GeBiSbTe4 (Cm) by optB88-vdW → calculated minimum direct band gap 0.323 eV [experiment: GeBiSbTe4 (trigonal, R-3m): band gap = 0.2 eV]
MoW2O9 (Cmmm), -1.6% biaxial strain parallel to (001) by PET-OMAD-S (machine-learned potential) → atomic volume 14.6 Å³ per atom
Sr3Ti4Cr2O15 (C2) by r²SCAN → calculated k-mesh bandgap (can be wider than the actual bandgap, values under 0.1 eV given as 0) 0.45 eV
Ir2CoSi6 (I4/mmm) by PET-OMat-S (machine-learned potential) → c44 41.90 GPa
GaInO3 (R3c), biaxially strained by +1.6% in the (11-20) plane, cell otherwise fixed by HSE06@PBE → calculated minimum direct band gap 3.076 eV [experiment: unstrained GaInO3 (β-Ga2O3 type, C2/m): band gap = 3.3 eV (approximate)]
NbWO4 (P-6m2), +1.5% biaxial strain in the (0001) plane by PBE+D3(BJ) (remark: doubtful) → E_strained − E_unstrained 9.857 meV per atom
GeS2, sheet, +3% uniaxial strain in its plane, at right angles to a shortest lattice vector, other dimensions held by MACE-MPA-0 (machine-learned potential) → E_strained − E_unstrained 6.171 meV per atom, uniaxial membrane stress (negative in compression) 1.524 N/m
Ag4FCl3 (P4/mmm) by rSCAN → hole effective mass (harmonic mean over directions) 0.684 m_0
TiWS3Se (P3m1), -0.75% biaxial strain in the (0001) plane by PBE+D3(BJ) → lattice parameter a 3.231 angstrom, lattice parameter c 12.05 angstrom, D_calc 6.204 g/cm^3, ⟨d_NN⟩ 2.429 angstrom, shortest bond length from Ti to its first coordination sphere 2.404 angstrom, distance from titanium to the furthest atom in its first coordination sphere 2.410 angstrom
CuTi (P-6m2), pressurized to 1.5 GPa by LDA → average DOS within approximately ±0.2 eV of the Fermi level 1.146 states/eV per atom, average electron speed at the Fermi level 2.762 10⁵ m/s
tetragonal hafnium oxide, -3% biaxial strain parallel to (001) by MACE-MPA-0 (machine-learned potential) → atomic volume 10.7 Å³ per atom [experiment: unstrained HfO2 (P21/c): volume = 11.53 Å³/atom (diffraction)]
In2PAs (Ima2) by r²SCAN → atomic volume 27.1 Å³ per atom
SnPbSe3, 2D slab, -1.2% in-plane uniaxial strain perpendicular to the shortest lattice vector by rev-vdW-DF2 → average DOS within approximately ±0.2 eV of the Fermi level 0.364 states/eV per atom, E_strained − E_unstrained 0.723 meV per atom, uniaxial membrane stress (negative in compression) -0.615 N/m
BAl7P8 (R3m) by PBE+D3 → atomic volume 19.7 Å³ per atom
AlGa2InSb4 (Pmm2) by r²SCAN → distance from gallium to the furthest atom in its first coordination sphere 2.677 angstrom
Hf2BiNaO6 (P4mm) by r²SCAN → heat of formation -2.91 eV atom⁻¹